Calculated properties

Q: What does PET-OMat-S (machine-learned potential) give for the (110) surface of WSb2S [C2/m] (12.5 Å film)?
A: The surface energy γ is 0.75 J/m^2.

Q: What does DFT (r2SCAN) give for the orthorhombic NiCo2AgF8 (100) surface [Cmmm, no. 65] (9.9 Å thin film) (remark: not the ground state)?
A: The maximum atom-resolved spin moment is 2.910 μ_B.

Measurements on Rh3Nb (Pm-3m) find a volume of 14.34 Å³/atom (diffraction).
Q: What does DFT (r2SCAN) give for cubic Rh3Nb [Pm-3m, no. 221]?
A: The V/N is 14.5 Å³/atom.

When undoped ZnTe (F-43m) is measured, the band gap is 2.39 eV (2 K).
Q: What does hybrid DFT (HSE06) give for a substitutional Be impurity at the Zn site (BeZn) in hexagonal ZnTe [P6_422, no. 181] (on 1 of 12 sublattice sites)?
A: The computed widest band gap in the vicinity of the Fermi level is 1.408 eV and the computed E_LUMO − E_HOMO is 1.408 eV.